Computed values

trigonal GeSn2S5Se (space group #156) / HSEsol / calculated smallest direct gap: 1.452 eV
tetragonal AlGaSe5 (space group #82), under 1.5 GPa / PBEsol / calculated smallest direct gap: 1.742 eV
orthorhombic CsH2I (space group #59), +2.4% (001) biaxial strain, out-of-plane dimension fixed / MS2 / calculated smallest direct gap: 4.912 eV
Cu2CdGeTe4 (space group I-42m), +1.6% uniaxial strain along [001] / GW (G₀W₀@HSE06) / calculated smallest direct gap: 0.633 eV
rhombohedral LiYS2 (space group #160) / AM05 / calculated smallest direct gap: 2.656 eV
orthorhombic SiGeO4 (space group #30) / PBEsol / calculated smallest direct gap: 3.306 eV
GaVO4 (space group Cmcm) / HSE06 / calculated smallest direct gap: 4.844 eV
LiGaSTe (space group Cc) / r2SCAN / calculated smallest direct gap: 2.590 eV
rhombohedral CuAlTe2 (space group #160) / HSE06 (remark: doubtful) / calculated smallest direct gap: 0.268 eV [measured: CuAlTe2 (I-42d): band gap 2.06 eV]
orthorhombic Sc2SiO5 (space group #36) / HSE06 / calculated smallest direct gap: 5.974 eV
monoclinic NaF2 (space group #12) / HSE06 / calculated smallest direct gap: 2.293 eV
orthorhombic KNO3 (space group #59) / HSE06 / calculated smallest direct gap: 5.372 eV
tetragonal HgF (space group #139) / revM06 / calculated smallest direct gap: 5.259 eV
rhombohedral AgFe2IO6 (space group #146) / r²SCAN+rVV10 / calculated smallest direct gap: 1.712 eV
In4AlPAs4 (space group R3m), -3% uniaxial strain along [11-20] / PBEsol0 / calculated smallest direct gap: 1.454 eV / energy relative to the unstrained cell: 7.084 meV/atom / uniaxial stress, positive in tension: -2.941 GPa
berndtite (SnS2) (space group #164), +0.75% shear deformation between [1-100] and [0001] / RS-DDH / calculated smallest direct gap: 2.773 eV [measured: unstrained SnS2 (CdI2 type (C6), P-3m1): smallest direct gap 2.88 eV (direct transition, optical absorption)]
Cu2ZnSnSe3S (space group Cm) / r2SCAN (remark: doubtful: the gap is so narrow that the bands may be crossed or inverted) / calculated smallest direct gap: 0.032 eV [measured: Cu2ZnSn(S0.25Se0.75)4 (alloy, kesterite, I-4): optical gap 1.1 eV (film, solar cell absorber, S/(S+Se) ratio by EDS, external quantum efficiency)]
GaSb, biaxially strained by -2% in the (001) plane / PBEsol (remark: doubtful: the gap is so narrow that the bands may be crossed or inverted) / calculated smallest direct gap: 0.079 eV [measured: unstrained GaSb (F-43m): band gap 0.67 eV]
ZrTi2Pt3Si3 (space group P3m1), -2% biaxial strain in the (0001) plane / HSE06 / calculated smallest direct gap: 2.232 eV
Cs2CaMg2S4 (space group C2/m) / DD-RSH-CAM / calculated smallest direct gap: 4.971 eV
orthorhombic Cd2SnO4 (space group #55), +3.6% shear deformation between [001] and [010] / LDA (VWN) / calculated smallest direct gap: 0.550 eV
rhombohedral YSc2Ga2N5 (space group #166) / HSE06 / calculated smallest direct gap: 2.706 eV
monoclinic LiTl4Br3I2 (space group #12) / HSE06 / calculated smallest direct gap: 3.339 eV / hole mass (harmonic mean over directions): 0.737 m_e / shear modulus (Hill average): 5.31 GPa / Young's modulus (Hill average): 13.48 GPa / Poisson's ratio (Hill average): 0.269 / longitudinal speed of sound in a polycrystal: 1.732 km/s
tetragonal LiO (space group #136), uniaxial strain ε = -0.8% along [100] / DD-RSH-CAM / calculated smallest direct gap: 9.402 eV [measured: unstrained LiO (P63/mmc): optical gap 3.0 eV (powder, 295 K, UV/Vis diffuse reflectance)]
ZnTe (space group P6422) / DD-RSH-CAM / calculated smallest direct gap: 1.322 eV [measured: ZnTe (sphalerite, F-43m): band gap 2.25 eV (at Γ)]
orthorhombic Rb2TaNbO6 (space group #44) / HSE06 / calculated smallest direct gap: 3.701 eV
cubic Na3LaO3 (space group #221) / rSCAN / calculated smallest direct gap: 1.306 eV
trigonal InGaAlP3 (space group #156) / HSE06 / calculated smallest direct gap: 2.010 eV
rhombohedral Rb3LuBr6 (space group #148) / HSE06 / calculated smallest direct gap: 5.582 eV
trigonal MgCdSnS3 (space group #156) / PBEsol / calculated smallest direct gap: 1.098 eV
orthorhombic GeAsSe (space group #52), biaxially strained by +1.5% in the (001) plane / HSE06+D3(BJ) / calculated smallest direct gap: 2.287 eV
trigonal Hg3Zn5S5Se3 (space group #156) / HSE06 / calculated smallest direct gap: 0.741 eV